crystal, symmetry, system, lab value, theory, remark, magnetization M [μ_B/atom]
MnAl₂, #123, parallel spins, -, GGA-PBEsol, doubtful, 0.33
KTlInTiCl₆, #146, biaxially strained by -1% in the (112̄0) plane, -, HSE, -, 0.10
Nd2MnO4, I4/mmm, on the lattice of Nd2CuO4, -, r²SCAN, "doubtful: a control may not isolate what it is meant to, or may not be quite as described", 1.56
fct iron platinum, -, "[110], [001] shear strain component = +4.5%", unstrained FePt (P4/mmm): net moment 1.7 μB/atom, revTPSS, -, 1.65
Fe₅Al₃, #229, biaxially strained by -1% in the (001) plane, -, r²SCAN, -, 1.52
VSn₃S₄Te₄, #156, -, -, DFT-LDA, -, 0.10
Mn₂PtIn₃, #123, lattice fixed to that of Mn₂NiIn₃, -, GGA-PBEsol, -, 0.91
Ba₂MnTeO₆, #123, "P4/mmm-ordered, unlike-pair fraction 33%", -, HISS, -, 0.40
PbMn₂Cl₆, #162, uniaxially strained by -2% along [0001], -, GGA-PBEsol, -, 1.11
Co₃Bi, #139, -, -, WC, -, 0.85
BiMnF₆, #148, lattice fixed to that of BiRuF₆, -, HSE, -, 0.50
MnWP₂, #194, -, -, GGA-PBEsol, -, 0.38
Ru5CoAl4, P4/mmm, -, -, BEEF-vdW, -, 0.27
VCo₄Ga₃, #63, at p = 2.5 GPa, -, GGA-PBEsol, -, 0.25
K2CrCl2Br2, I4/mmm, -, -, SCAN, -, 0.57
Mn₃Cu₂Ag₃, #71, -, -, GGA-PBEsol, -, 1.48
La₂Ni₃MnGe₄, #115, -, -, PBEsol+SOC, -, 0.28
Sr₃MgFe₂O₉, #164, biaxially strained by -4.5% in the (0001) plane, -, HSE, -, 0.00
TiMnCrO₆, #149, "[0001], [11̄00] shear strain component = +2.4%", -, HSE, not the ground state, 0.56
Bi₂RuFeO₆, #123, -, -, PBEsol+SOC, -, 0.56
NpBr3, P63/m, -, -, HISS, -, 1.00
Ni₅Mn₂Sb, #139, -, -, OFR2, -, 0.00
NdCuSn₃, #107, -, -, rMS-RPBEl, not the ground state, 0.74
Ru₂FeNiAl₄, #99, -, -, r²SCAN, -, 0.27